With HSE06, we obtain for KGaH4 [Pnma] a calculated least direct gap of 6.35 eV.
With r2SCAN+U+rVV10, we obtain for Ni2SnO5 [P2/m] a calculated least direct gap of 0.99 eV.
Calculations on monoclinic YMgAuO$_3$ [C2/m] with r²SCAN yield a calculated least direct gap of 2.85 eV.
Calculations on monoclinic Ni$_2$FeO$_3$ [C2/c] with r2SCAN+U yield a calculated least direct gap of 1.99 eV.
With r2SCAN+U, we obtain for orthorhombic NiIn$_2$GeO$_6$ [C222$_1$] a calculated least direct gap of 1.92 eV.
Experimentally, CuO (monoclinic, C2/c) has a density of 6.4 g/cm³ (298 K). Calculations on CuO [C2/c] with r2SCANh yield a calculated least direct gap of 2.45 eV, a density of 6.68 g/cm³ and an energy above competing phases of 46 meV/atom.
With r²SCAN, we obtain for monoclinic AlSiO$_2$N [Cc] a calculated least direct gap of 5.21 eV.
Calculations on trigonal NiIn$_2$Te$_4$ [P$\bar{3}$m1] with HSE06 yield a calculated least direct gap of 1.26 eV.
With HSE06, we obtain for monoclinic Bi$_{14}$Mo$_5$O$_{36}$ [C2] a calculated least direct gap of 3.54 eV.
With HSE06, we obtain for monoclinic Sr$_2$NbMoO$_6$ [P2$_1$/c] a calculated least direct gap of 1.66 eV, a density of 5.92 g/cm³ and an energy above competing phases of -5 meV/atom.
Calculations on K5TbCu8F32 [P422] with HSE06 (remark: 4f levels left out) yield a calculated least direct gap of 4.07 eV.
Calculations on Y2BiNiO6 [P1] with r2SCAN+U+rVV10 yield a calculated least direct gap of 1.61 eV.
Experimentally, YNbO4 (monoclinic fergusonite, C2/c) has a band gap of 4.55 eV (powder, UV-vis diffuse reflectance). Calculations on monoclinic YNbO$_4$ [P2/c] with HSE06 yield a calculated least direct gap of 5.32 eV.
With HSE06, we obtain for monoclinic Zn$_2$GaAlSb$_2$Se$_2$ [P2$_1$] a calculated least direct gap of 1.92 eV.
With r2SCAN+rVV10, we obtain for tetragonal Be$_2$TeSe [P$\bar{4}$m2] a calculated least direct gap of 1.93 eV.
Calculations on orthorhombic MnAlSi [Pnma] with HSE06 yield a calculated least direct gap of 2.21 eV.
With r2SCAN+rVV10, we obtain for tetragonal Ba$_3$IrO$_5$ [P4bm] a calculated least direct gap of 1.22 eV.
With r²SCAN, we obtain for orthorhombic LaMg$_2$GaO$_5$ [Pmc2$_1$] a calculated least direct gap of 2.70 eV.
With HSEsol, we obtain for LiAlGeSe4 [I-4] a calculated least direct gap of 3.18 eV, a calculated band gap with spin-orbit coupling of 2.69 eV, a density of 4.06 g/cm³ and an energy above competing phases of 14 meV/atom.
With r²SCAN, we obtain for monoclinic AgAlTi$_2$O$_6$ [C2/m] a calculated least direct gap of 1.50 eV.
Calculations on monoclinic SbNS$_2$F$_6$ [C2/m] with HSE06 yield a calculated least direct gap of 3.46 eV.
With HSE06, we obtain for orthorhombic K$_2$ZnSi [Cmcm] a calculated least direct gap of 1.07 eV.
Calculations on Mg2Si2As3P [C2] with HSE06 yield a calculated least direct gap of 1.83 eV.
With HSE06, we obtain for α-Ge$_3$N$_4$ a calculated least direct gap of 3.85 eV.
Calculations on rhombohedral Fe$_3$ScO$_6$ [R$\bar{3}$] with HSE06 yield a calculated least direct gap of 3.50 eV, a density of 4.91 g/cm³ and an energy above competing phases of 30 meV/atom.
Calculations on monoclinic ZrAs$_2$O$_5$ [P2$_1$/c] with r2SCAN+rVV10 yield a calculated least direct gap of 2.63 eV.
Calculations on rhombohedral In$_3$AsS$_6$ [R$\bar{3}$] with r2SCAN+rVV10 yield a calculated least direct gap of 1.51 eV.
Calculations on monoclinic AlPON$_2$ [Cc] with r²SCAN yield a calculated least direct gap of 5.48 eV.
Calculations on monoclinic AuGeSe$_3$ [P2$_1$/c] with r2SCAN+rVV10 yield a calculated least direct gap of 0.91 eV.
Calculations on Ta2CO7 [P-1] with r2SCAN+rVV10 yield a calculated least direct gap of 2.77 eV.
With HSE06, we obtain for layered hexagonal MgMoN$_2$ a calculated least direct gap of 2.38 eV.
With HSE06, we obtain for monoclinic GdAsO$_3$ [Cm] a calculated least direct gap of 4.35 eV.